Computed values

AlSi2ON3 (space group P63/m)
functional: r2SCAN meta-GGA
formation energy: -1.8 eV/atom

trigonal BaS2Sn2 (space group P-3m1)
functional: r2SCAN+rVV10
formation energy: -1.1 eV/atom

monoclinic MgO2Ti (space group C2/m)
functional: r2SCAN+U
formation energy: -2.8 eV/atom

Y2Bi2Te3 (space group R-3m)
functional: r2SCAN+D4
formation energy: -1.1 eV/atom

hexagonal AsNi2Sn (space group P-6m2)
functional: r2SCAN meta-GGA
formation energy: -0.2 eV/atom

Sr2AgInP2H2 (space group P21/m)
functional: r2SCAN meta-GGA
formation energy: -0.6 eV/atom

trigonal Nb2O9V4 (space group P3c1)
functional: r2SCAN+U
formation energy: -2.6 eV/atom

MgSb2O6 (space group P42/mnm)
functional: HSE06 hybrid DFT
formation energy: -1.8 eV/atom
experiment: formation enthalpy -1743 kJ/mol (bystromite (tetragonal), powder, 298.15 K, high-temperature oxide melt solution calorimetry)

rhombohedral Lu5N4Y (space group R-3m)
functional: r2SCAN meta-GGA
formation energy: -1.6 eV/atom

cubic Mg2RhSb (space group F-43m)
functional: r2SCAN meta-GGA
formation energy: -0.3 eV/atom

hexagonal AuCaCu4 (space group P-6m2)
functional: r2SCAN meta-GGA
formation energy: -0.2 eV/atom

cubic GaRhV6 (space group Pm-3)
functional: r2SCAN meta-GGA
formation energy: -0.3 eV/atom

Ta9IrSb2 (space group P-3c1)
functional: r2SCAN+rVV10
formation energy: -0.2 eV/atom

tetragonal BS3Sc4 (space group I4/mmm)
functional: r2SCAN meta-GGA
formation energy: -1.8 eV/atom

rhombohedral SSc2Se (space group R-3m)
functional: r2SCAN meta-GGA
formation energy: -2.0 eV/atom

tetragonal AlMoP (space group I4mm)
functional: r2SCAN meta-GGA
formation energy: -0.5 eV/atom

rhombohedral Er7In9O24 (space group R-3)
functional: r2SCAN meta-GGA
formation energy: -2.8 eV/atom

monoclinic Hf3MgS6 (space group C2/m)
functional: r2SCAN+rVV10
formation energy: -1.7 eV/atom

rhombohedral Ga5Sb2 (space group R-3m)
functional: rev-vdW-DF2
formation energy: 0.0 eV/atom

tetragonal Ge9Si (space group I-4)
functional: r2SCANh
formation energy: 0.0 eV/atom

triclinic AsCdP3Si2Zn (space group P1)
functional: r2SCAN meta-GGA
formation energy: -0.3 eV/atom

monoclinic GaLiO6Ti2 (space group Cm)
functional: r2SCAN meta-GGA
formation energy: -2.8 eV/atom

monoclinic HfO8W2 (space group C2/c)
functional: HSE06 hybrid DFT
formation energy: -2.5 eV/atom

tetragonal Ag3Au2 (space group I4/mmm)
functional: r2SCAN+rVV10
formation energy: -0.1 eV/atom